Simulation summary

crystal	space group	case	functional	calculated band gap E_g [eV]	experimental value
NbV₂Al	I4/mmm, tetragonal	-	HSE06	0.00	-
Y₃AgZn₂	P-3m1, trigonal	-	HSE06	0.00	-
CsKNa₂Te₂	P-3m1, trigonal	-	r2SCAN	2.54	-
AuCu₂PS₄	I-42m, tetragonal	-	HSE06	1.87	-
CrVO4-type indium phosphate	-	-	PBEsol	2.50	band gap 4.5 eV (orthorhombic)
KTlInNbTe₄	I222, orthorhombic	-	PBE0	2.18	-
chalcopyrite zinc silicon arsenide	-	-	LDA	1.09	band gap 1.74 eV (chalcopyrite, 300 K)
InGaZnO₄ (IGZO)	R3m, rhombohedral	-	HSE06	3.01	InGaZnO4 (R-3m): band gap 3.27 eV (powder, optical gap)
NaLiIn₂O₄	I-4, tetragonal	-	SCAN+rVV10	1.97	-
AlIn₂GaTe₂SeS	Cm, monoclinic	-	HSE06+D3(BJ)	1.40	-
Mg₂SSe	P-4m2, tetragonal	-	GW (G0W0 from PBE)	4.31	-
RuRhPtAl3	Amm2	+1.5% biaxial strain in the (001) plane	HSE12	0.00	-
KNa₂CdH₅	Immm, orthorhombic	-	HSE06	1.90	-
RbAlCl₆	P1, triclinic	-	DD-r2SCANH	6.74	-
Mg₄Se₃Te	R3m, rhombohedral	-	WC	1.44	-
CsInS2	C2/c	-	HSE06	3.55	-
Mg2Zn3CdS2Se4	P1	-3% biaxial strain in the (100) plane	WC	1.78	-
Ba₂CaWO₆ (barium calcium tungstate)	C2/m, monoclinic	+2% uniaxial strain along [001], other dimensions held	DD-r2SCANH	5.25	unstrained Ba2CaWO6 (I4/m): band gap 3.6 eV (powder, diffuse reflectance)
Ga₅PAs₄	I-4m2, tetragonal	-	r2SCAN+D4+SOC	1.21	GaP0.2As0.8 (alloy, F-43m): band gap 1.67 eV (polycrystal, 1e+17 carriers per cm³, 300 K, direct, electroreflectance)
KClF	I4/mmm, tetragonal	-	HSE06	4.54	-
ScAl₂F₉	P-3m1, trigonal	-	r2SCAN	7.45	-
MgRuGa	Pmmm, orthorhombic	+2.4% biaxial strain in the (100) plane	HSE06	0.00	-
In₂Ti₂O₇	C2/m, monoclinic	-	LDA	3.14	-
SbPO₄ (antimony phosphate)	Cmcm, orthorhombic	-	QSGW	6.62	-